{"compound": "Cs2Pd3PtH2", "space_group": "R-3m", "method": "DFT-r2SCAN", "ρ_calc [g/cm³]": 8.66, "decomposition energy ΔE_d (compound minus competing phases) [meV atom⁻¹]": 91, "E_coh per atom [eV atom⁻¹]": 3.17}
{"compound": "CaCu2Cd3", "space_group": "P6/mmm", "method": "DFT-r2SCAN", "ρ_calc [g/cm³]": 6.89, "decomposition energy ΔE_d (compound minus competing phases) [meV atom⁻¹]": 91, "E_coh per atom [eV atom⁻¹]": 2.30, "DOS at E_F [per eV per atom]": 0.41}
{"compound": "K2TlAs5S9", "space_group": "P1", "method": "r²SCAN+rVV10", "formation energy per atom [eV atom⁻¹]": -0.5}
{"compound": "Tl3VO4", "space_group": "P6_3", "method": "r²SCAN+rVV10", "net magnetic moment μ [Bohr magnetons per atom]": 0.0}
{"compound": "KLaTe2", "space_group": "R-3m", "method": "r²SCAN+rVV10", "frequency of the lowest-lying optic mode at the zone centre [1/cm]": 89, "highest Γ-point phonon frequency without LO–TO splitting [1/cm]": 150}
{"compound": "Na2BeTe2", "space_group": "Ibam", "method": "DFT-HSE06", "calculated min. direct gap [eV]": 3.16}
{"compound": "PdBi", "space_group": "P6_3/mmc", "method": "DFT-r2SCAN", "unscreened plasma frequency ω_p from the r²SCAN functional [eV]": 7.05, "r2SCAN resistivity of a square wire of width 8 nm at 300 K [uOhm cm]": 23.2, "phonon contribution to the resistivity at 77 K (Ziman formula, r2SCAN meta-GGA) [uOhm cm]": 2.48, "temperature coefficient of resistivity (TCR) due to electron-phonon scattering at 300 K, calculated with r2SCAN [% per K]": 0.34, "Drude relaxation time at 300 K (r2SCAN) [fs]": 8.8, "ρ_max/ρ_min over crystal directions": 1.29}
{"compound": "BaAl2Si2O8", "space_group": "P-3", "method": "DFT-r2SCAN", "cell volume per atom [Å^3/atom]": 15, "experiment": "BaAl2Si2O8 (P21/c): volume = 14.35 Å³/atom (diffraction)"}
{"compound": "AcBiO2Se", "space_group": "Cm", "method": "DFT-r2SCAN", "static k value": 54}
{"compound": "rock-salt GeSe", "space_group": "Fm-3m", "method": "DFT-HSE06", "calculated min. direct gap [eV]": 0.10, "experiment": "GeSe (Pnma): smallest direct gap = 1.15 eV (single crystal, room-temperature absorption)"}
{"compound": "CaI3(SCN)", "space_group": "Pmn2_1", "method": "r²SCAN+rVV10", "exfoliation energy [meV/Å²]": 13.8}
{"compound": "Th2SbTe", "space_group": "Fm-3m", "method": "r²SCAN+rVV10", "width of the photon-energy range with indefinite permittivity [eV]": 0.00, "chroma C*": 7, "lightness in CIE L*a*b* colour space": 70, "redness (a*)": 3, "CIE b*": -6, "minimum ħω_p over polarizations [eV]": 4.20}